Computed values

crystal & space group & case & theory & remark & result & measured \\
\hline
YPbPS & P4/mmm, no. 123 & - & SevenNet-0 (machine-learned potential) & - & elastic stiffness constant C44 16.70 GPa; ν_VRH 0.315; vL (polycrystal) 4.276 km/s; polycrystalline transverse sound velocity 2.223 km/s; ΘD (elastic) 254.9 K & - \\
YGaAl₂N₄ & P3m1, no. 156 & - & PBE & - & electron band mass 0.25 m_e & - \\
Sn₄S₇Se & P3m1, no. 156 & - & r2SCAN+D3(BJ) & - & calculated bandgap 1.06 eV & - \\
Ge₂HfSnO₆ & P4/mmm, no. 123 & - & SevenNet-l3i5 (machine-learned potential) & without LO-TO splitting & ω_max(Γ) 803 cm⁻¹ & - \\
Cs2RbCo3F9 & P63/mmc & - & PBE+U & - & magnetic moment per atom 0.40 μB/atom & - \\
Fe4Se3Te & Pmm2 & - & PBEsol & - & calculated bandgap 0.00 eV & - \\
Cu₂TlSe₂ & I4/mmm, no. 139 & - & r²SCAN & - & DOS within ~0.2 eV of EF 0.451 states/eV per atom & - \\
ZrTi₂Nb₂N₅ & R3m, no. 160 & [0001] axis strained uniaxially by -3.6% & PBEsol & doubtful: the k-mesh, or the interpolation on it, may be too coarse & DOS within ~0.2 eV of EF 0.410 states/eV per atom & - \\
TaNbN2 & P-6m2 & +3% biaxial strain in the (0001) plane & LDA (VWN) & - & DOS within ~0.2 eV of EF 0.235 states/eV per atom; average Fermi velocity 4.906 10⁵ m/s & - \\
rock-salt SrS & Fm-3m, no. 225 & at p = 3 GPa & LDA & - & directionally averaged hole effective mass (harmonic mean) 0.487 m_e & - \\
YbReMnSb₂ & P3m1, no. 156 & at p = 2 GPa & PBE & - & volume 22.5 Å³/atom & - \\
LiLaTiO₄ & P4/nmm, no. 129 & -1.5% equibiaxial strain in (001) & PET-OMAD-S (machine-learned potential) & doubtful: it relaxed to a cell whose proportions differ from the given one's by over 8% & volume 11.7 Å³/atom & unstrained LiLaTiO4 (P4/nmm): volume = 12.28 Å³/atom (diffraction) \\
Nb₂O₅ & Pmmn, no. 59 & - & PBEsol & - & electron band mass 0.61 m_e & Nb2O5 (α): electron mass = 4 m_e (oxygen-deficient, n-type, Seebeck effect) \\
Si2CGe & R3m & - & SCAN & - & DOS within ~0.2 eV of EF 0.192 states/eV per atom & - \\
W2Hf3C5 & I-4m2 & - & SCAN & doubtful: the average over energy may be far from the value at the Fermi level itself, and can even change the other way & DOS within ~0.2 eV of EF 0.303 states/eV per atom & - \\
β-Si₃N₄ & P6₃/m, no. 176 & -1% equibiaxial strain in (0001) & PBEsol & doubtful & electron band mass 0.49 m_e & Si3N4 (amorphous): electron mass = 0.5 m_e (film, approximate value) \\
V & Im-3m, no. 229 & - & PBEsol & - & mass density 6.533 g/cm^3; mean nearest-neighbor separation 2.562 Å; a-axis lattice constant 2.959 Å; mean distance between the vanadium site and the 8 closest atoms 2.562 Å & density = 6.1 g/cm³ (bcc), a = 3.028 Å (polycrystal, wire, before zinc uptake, X-ray diffraction) \\
SrTaNO₂ & Pmm2, no. 25 & - & MACE-MPA-0 (machine-learned potential) & doubtful & heat of formation -2.47 eV/atom & - \\
Ga₆P₅As & Pmm2, no. 25 & -0.8% equibiaxial strain in (100) & HSE06@PBE & - & calculated smallest direct gap 2.183 eV & - \\
TaNb2CO2 & Cm & +1.5% uniaxial strain along [010], other dimensions held & PW91 & - & DOS within ~0.2 eV of EF 0.525 states/eV per atom & - \\
Pb₆SeTe₅ & P-3m1, no. 164 & - & PBEsol & - & calculated smallest direct gap 0.568 eV & - \\
NbP & P-6m2, no. 187 & - & PBEsol & - & DOS within ~0.2 eV of EF 0.252 states/eV per atom; average Fermi velocity 3.161 10⁵ m/s & - \\
Li₂Cu₄BiAsO₈ & P4mm, no. 99 & - & PBE & - & volume 12.6 Å³/atom & - \\
Cd₃ZnSe₄ & P3m1, no. 156 & [11-20] axis strained uniaxially by +4.5% & PW91 & - & directionally averaged hole effective mass (harmonic mean) 0.197 m_e & - \\